Calculated properties

Q: What does HSE06 give for IrNbSi (F-43m, #216) (at the lattice parameters of NbIrGe)?
A: The Poisson's ratio (Hill average) is 0.293, the longitudinal speed of sound in a polycrystal is 5.709 km/s, the transverse speed of sound in a polycrystal is 3.091 km/s and the elastic Debye temperature is 394.3 K.

Task: estimate the PBEsol result for CuF6Rb2Rh (Fm-3m, #225).
Answer: Poisson's ratio (Hill average) 0.357, longitudinal speed of sound in a polycrystal 4.511 km/s, transverse speed of sound in a polycrystal 2.127 km/s and elastic Debye temperature 294.6 K

Q: What does optB88-vdW give for pyrite-type ruthenium diselenide?
A: The Poisson's ratio (Hill average) is 0.224, the longitudinal speed of sound in a polycrystal is 5.718 km/s, the transverse speed of sound in a polycrystal is 3.409 km/s and the elastic Debye temperature is 424.8 K.

Task: estimate the PBEsol result for rocksalt rubidium chloride.
Answer: Poisson's ratio (Hill average) 0.284, longitudinal speed of sound in a polycrystal 3.125 km/s, transverse speed of sound in a polycrystal 1.716 km/s and elastic Debye temperature 174.1 K
Experiment gives RbCl (Fm-3m) a Poisson's ratio of 0.29 (cubic, 293 K, polycrystalline average calculated from single-crystal elastic data), a longitudinal speed of sound of 3.08 km/s (at 298 K), a transverse speed of sound of 1.662 km/s (rock salt, 300 K, Hill average from single-crystal stiffnesses, ultrasonic pulse) and a Debye temperature of 161 K (NaCl structure, 298 K, from Debye-Waller factors, X-ray/neutron diffraction or Mossbauer).